Calculated properties

- Pb3SnO4 (I4mm), freestanding sheet, 1-layer: rev-vdW-DF2 (remark: doubtful) electron affinity 2.84 eV
- Ta2O5 (Pmmn), (010) face, film 19.7 angstroms in thickness: LDA electron affinity 5.05 eV; vs experiment: Ta2O5 (phase not stated): electron affinity = 3.2 eV
- Fe2CaPAs (I4mm), (100) face, film 3.9 angstroms in thickness: LDA (remark: doubtful) electron affinity 4.82 eV
- NbTaLi2O6 (R-3), (11-20) face, film 5.2 angstroms in thickness: PBEsol electron affinity 3.52 eV
- B4 MgO, (11-20) face, film 9.9 angstroms in thickness: PBEsol electron affinity 2.51 eV; vs experiment: MgO (Fm-3m): electron affinity = 1 eV
- Li3PS4 (I-42m), (100) face, film 11.1 angstroms in thickness: r²SCAN+rVV10 electron affinity 3.35 eV
- Pb4S2SeTe (C2/m), (100) face, film 14.1 angstroms in thickness: PW91 electron affinity 4.09 eV
- γ-PbCsI3, (010) face, film 9.8 angstroms in thickness: WC electron affinity 2.81 eV
- Sn2GeSe6 (C2/m), sheet, 1 layer: rev-vdW-DF2 electron affinity 5.67 eV
- WS2 (P63/mmc), sheet, 1 layer: PBE+D3(BJ) electron affinity 3.77 eV; vs experiment: WS2 (R3m): electron affinity = 3.62 eV (film, 1 layer, inverse photoemission with UPS)
- chalcopyrite InCuSe2 (I-42d), (110) face, film 8.3 angstroms in thickness: PBE+D3(BJ) electron affinity 4.42 eV; vs experiment: InCuSe2 (chalcopyrite, I-42d): electron affinity = 4.7 eV
- ordered CdS0.2Te0.8 (R3m), (11-20) face, film 6.7 angstroms in thickness: LDA electron affinity 4.09 eV
- O3-type NaCrS2 (R-3m), (11-20) surface, 7.1 Å film: PBE electron affinity 3.79 eV
- SnGeSSe3, sheet: HSE06 (remark: doubtful) electron affinity 5.34 eV
- MoWS3Se (Cm), freestanding sheet, 1-layer: r²SCAN (remark: doubtful) electron affinity 4.17 eV
- In2CS (R3m), (11-20) face, film 3.8 angstroms in thickness: LDA electron affinity 4.48 eV